Computed values

Within HSE06+D3(BJ), MgMn2O8 (P-3m1) is found to have a computed lowest direct band-gap energy E_dir of 2.883 eV. Within PBEsol, Fe4NbV (F-43m) (remark: doubtful; without LO-TO splitting) is found to have a highest Γ-point phonon frequency of 358 cm-1. LaO3Y (R-3) (at 6 gigapascals) was studied in HSE06, where its computed lowest direct band-gap energy E_dir equals 5.984 eV. Within r2SCAN, Al2GaLuO6 (P4/mmm) is found to have a formation energy from the elements of -2.53 eV per atom. MoO2 (Pa-3) was studied in MACE-MPA-0 (machine-learned potential), where its incompressibility equals 247 GPa. Within r2SCAN, Mg4Pt2SrY (Amm2) (ε_[100] = -2%, uniaxial) is found to have a volume of 22.8 Å³ per atom. Within PBEsol, Ag2Bi2CuFr3 (P-1) (P-1 configuration, 33% heteroatomic pairs) is found to have a hole effective mass (harmonic mean over directions) of 0.541 m_0, a Hill shear modulus of 5.80 GPa, a Hill-averaged Young's modulus of 15.59 GPa, a maximum zone-centre phonon frequency ω_max of the modelled cell of 216.3 cm-1, a total energy with respect to the C2/m configuration with 67% unlike-atom pairs of 0.009 meV atom⁻¹ and a ν_VRH of 0.345. Re2V2W (R-3m) was studied in PBEsol, where its volume equals 14.1 Å³ per atom. Within HSE06, BP (P42/mnm) is found to have a volume of 12.2 Å³ per atom. Measurements on BP (F-43m) find a volume of 11.68 Å³/atom (diffraction). ordered Sn0.5Si0.5O2 (F-43m) was studied in LDA (remark: doubtful: it includes the strain energy of another functional's geometry), where its formation energy from the elements equals -2.26 eV per atom. LaLuO3 (R-3c) was studied in PBEsol, where its calculated density equals 8.274 g/cm3, its average nearest-neighbor distance equals 2.213 angstrom, its a-axis length equals 5.940 angstrom, its lattice constant c equals 14.26 angstrom and its mean Lu-site bond distance (CN = 6) equals 2.189 angstrom. Within LDA, Ni2PdPt2Ru (P4/mmm) (+2% (001) biaxial strain) is found to have an electronic DOS in a window of about ±0.2 eV centered on the Fermi energy of 1.625 states/eV per atom, a near-E_F spin polarization of -32.11 % and a max. atomic spin moment m_s of 0.439 μ_B. Within PBEsol, AuPtTi (I4mm) is found to have a volume of 15.9 Å³ per atom. Within PBEsol, Fe4GaHf5 (P4/mmm) is found to have a ν_VRH of 0.331, a longitudinal wave velocity of the polycrystalline aggregate of 4.447 km s⁻¹, a shear sound speed (polycrystalline) of 2.236 km s⁻¹ and a θ_D^el of 299.5 K. AlNbW2 (I41/amd) was studied in PBEsol, where its incompressibility equals 219 GPa. PbSe (I4/mmm) was studied in LDA, where its median ħω of optical transitions equals 2.389 eV.